Calculated properties

Compound  Symmetry  Case  Method  Remark  Result  measured
zinc metasilicate  R32  -  SevenNet-l3i5 (machine-learned potential)  -  ΔHf -2.0 eV atom⁻¹  ZnSiO3 (phase not stated): formation enthalpy = -1260 kJ/mol (298 K)
strontium nickel tungstate  Fm3̄m  using the Ba₂NiWO₆ cell parameters  PBEsol  -  largest local spin magnetic moment μ_spin 1.588 μB  unstrained Sr2NiWO6 (tetragonal B-site ordered double perovskite, I4/m): ordered moment = 1.9 μB (for Ni, 1.5 K, neutron powder diffraction)
In₃GaAlN₅  R3m  -  PBE  -  atomic volume 14 Å³ per atom  -
tantalum  Im3̄m  +0.8% uniaxial strain parallel to [110]  PBEsol  -  calculated electronic band gap 0.0 eV  unstrained Ta (Im-3m): band gap = 0 eV (a metal, no gap)
Re₃MoO₁₂  P4/mmm  -  PBE  -  atomic volume 14 Å³ per atom  -
cadmium telluride  -  using the HgTe cell parameters  HSE06+D3(BJ)  -  calculated electronic band gap 1.5 eV  unstrained CdTe (cubic, F-43m): band gap = 1.44 eV (direct)
MgInAlO₄  R3m  -  PBE+D4  -  hole effective mass (harmonic mean over directions) 2.634 mₑ  -
W₂MoReS₈  Imm2  -  optB88-vdW  -  calculated electronic band gap 0.0 eV  -
Li₂ScTa  Pmm2  -0.75% uniaxial strain parallel to [100]  LDA  -  mean Fermi velocity ⟨vF⟩ 3.343 10⁵ m/s; elastic strain energy 0.424 meV atom⁻¹; σ (uniaxial, tension positive) -0.815 GPa  -
ZrVSe₂Te₂  -  sheet  LDA  doubtful  DOS within ~0.2 eV of EF 0.624 states/eV per atom  -
CuPt-ordered In₂PAs  -  (101̄0) plane strained biaxially by +3%, remaining dimensions unchanged  HSE06  -  calculated smallest direct gap 0.348 eV  -
IrNiGe  Amm2  -  MACE-MPA-0 (machine-learned potential)  -  ΔHf -0.2 eV atom⁻¹  -
Mn2Fe4HgGe  R-3m  -  r²SCAN  not the ground state  DOS within ~0.2 eV of EF 1.014 states/eV per atom; spin polarization around the Fermi energy -50.86 %; largest local spin magnetic moment μ_spin 2.904 μB  -
Zn2SSe  P-4m2  -  PBE  -  calculated electronic band gap 1.4 eV  -
W₃MoSe₇Te  Cm  shear strain of +3.38% between the [001] and [010] directions  rVV10  -  electron effective mass 0.59 mₑ  -
Li₂Be₂AsSb  P6̄m2  -  PET-MAD-S 1.6 (machine-learned potential)  without LO-TO splitting  highest optical phonon frequency at Γ 634 cm^-1  -
Co₂Ni₃Si₁₀  C2/m  -1% (001) biaxial strain  PET-OMat-S (machine-learned potential)  -  elastic strain energy 1.607 meV atom⁻¹; avg. in-plane stress (+ = tension) -1.944 GPa  -
α-silicon nitride  -  -1.2% (0001) biaxial strain  PBE  -  atomic volume 10 Å³ per atom  unstrained Si3N4 (P31c): volume = 10.49 Å³/atom (diffraction)
4H-silver  -  P63/mmc starting geometry  LDA  -  atomic volume 16 Å³ per atom  volume = 18.04 Å³/atom (diffraction)
WMo  R-3m  -  r²SCAN  -  DOS within ~0.2 eV of EF 0.693 states/eV per atom; mean Fermi velocity ⟨vF⟩ 7.105 10⁵ m/s; energy relative to the CsCl-type phase 441.6 meV atom⁻¹  -
HfVO₄  Cmmm  -1.5% uniaxial deformation along [001], cell otherwise fixed  PBE  -  calculated electronic band gap 0.0 eV  -
LiPbTiH₆  F4̄3m  -  LDA  doubtful: it includes the strain energy of another functional's geometry  ΔHf 0.0 eV atom⁻¹  -
Al3PAsSb  P3m1  -  PET-OMat-S (machine-learned potential)  -  compression modulus 62 GPa  -
coesite (silica)  -  +0.75% (001) biaxial strain  r²SCAN  -  d_max from Si to its first coordination shell 1.626 angstrom; strain along the (001) plane normal -0.407 %  -
Ga₃AlP₃Sb  Pmm2  using the Ga₃AlAs₃Sb cell parameters  rSCAN  -  hole effective mass (harmonic mean over directions) 0.174 mₑ  -
rutile hafnium oxide  -  -  PBE  -  atomic volume 13 Å³ per atom  HfO2 (P21/c): volume = 11.53 Å³/atom (diffraction)
Al₂TaNbN₄O₂  P1  -  r²SCAN  -  calculated electronic band gap 3.2 eV  -
Cd3BeS3Se  R3m  +1.5% shear strain between [1-100] and [11-20]  HSE06@PBE  -  calculated electronic band gap 2.4 eV  -
Cu₃TeS₃Cl  R3m  -1.6% (101̄0) biaxial strain  PBE  -  elastic strain energy 3.350 meV atom⁻¹; avg. in-plane stress (+ = tension) -1.528 GPa  -
Sc12MnCoTe4  P-62m  -  AM05  -  DOS within ~0.4 eV of EF 1.004 states/eV per atom  -
GaB₃N₂P₂  Cm  -  PBE+D3(BJ)  -  unit-cell parameter a 15.62 angstrom; lattice parameter b 2.514 angstrom; lattice parameter c 5.131 angstrom; mass per unit volume 3.330 g/cm³; average nearest-neighbor distance 1.634 angstrom; β (conventional cell) 108.1 deg  -
Sn₂SeTe  Cm  +1.5% uniaxial strain parallel to [001]  PBEsol  -  atomic volume 29 Å³ per atom  -